At the DFT (PBEsol) level, ordered Ta₀.₅Nb₀.₅Ru₃ (P4/mmm) (shear strain of +1.2% between the [001] and [110] directions) shows a density of states within about 0.2 eV of the Fermi level of 1.136 states/eV per atom, an energy relative to the unstrained cell of 1.238 meV/atom and a shear stress of 2.288 GPa. At the DFT (PBE) level, CoIrRu₂Si₈ (R3m) (under 6 GPa pressure) shows a density of states within about 0.4 eV of the Fermi level of 0.391 states/eV per atom. At the RPBE level, an isolated sheet of iron(II) iodide shows a density of states within about 0.2 eV of the Fermi level of 1.395 states/eV per atom, a spin polarisation near the Fermi level of -100 % and a largest spin moment on one atom of 3.314 μB. According to DFT-LDA, Ni₇Pd (Pmmm) has a net magnetic moment of 0.58 μB per atom. According to DFT (PBEsol), CuIn₂O₆Sn (P6̄m2) (+0.5% equibiaxial strain in (0001)) has a net magnetic moment of 0.10 μB per atom. According to DFT-LDA, B2 ZnPd (Pm-3m) has a formation energy of -0.57 eV per atom. At the HSE06@PBE level, WMoS2Se2 (P3m1) shows a calculated band gap of 0.83 eV. Experiment gives WMoS2Se2 (alloy, P63/mmc) an optical gap of 1.74 eV (nanostructure, UV-Vis absorbance). According to AM05, O₄SnV (Cmmm) has a volume of 11.2 Å³ per atom.